Simulation summary

At the an estimate of Eu²⁺'s light (r²SCAN+U ΔSCF and a learned potential's force constants) level, Sr<sub>2</sub>PO<sub>3</sub>N (space group C2/m) shows an estimated Stokes shift of Eu²⁺ of 0.20 eV and an estimated width of Eu²⁺'s emission band at 300 K of 185 meV. At the an estimate of Eu²⁺'s light (r²SCAN+U ΔSCF and a learned potential's force constants) level, RbKSiF<sub>6</sub> (space group F-43m) (site: Rb) shows an estimated Stokes shift of Eu²⁺ of 0.19 eV and an estimated width of Eu²⁺'s emission band at 300 K of 170 meV. According to an estimate of Eu²⁺'s light (r²SCAN+U ΔSCF and a learned potential's force constants), SrAl<sub>2</sub>Se<sub>4</sub> (space group Cccm) has an estimated Stokes shift of Eu²⁺ of 0.12 eV and an estimated width of Eu²⁺'s emission band at 300 K of 136 meV. At the an estimate of Eu²⁺'s light (r²SCAN+U ΔSCF and a learned potential's force constants) level, gamma-Ca2SiO4 (space group Pnma) shows an estimated Stokes shift of Eu²⁺ of 0.53 eV and an estimated width of Eu²⁺'s emission band at 300 K of 306 meV.